Computed values

ordered BeSiSb1.5P0.5 (C2) by TASK => computed TASK lowest direct band gap minus fundamental band gap 0.22 eV
BiN9 (P-1) by r²SCAN+rVV10 => average volume per atom 13 Å³/atom
clinopyroxene Ge2NaO6Sc by DFT (r2SCAN) => average volume per atom 12 Å³/atom [experiment: volume 12.38 Å³/atom (293 K, diffraction)]
Ge4TeSe3 (Pmn21) by r²SCAN+rVV10 => formation energy from the elements -0.1 eV/atom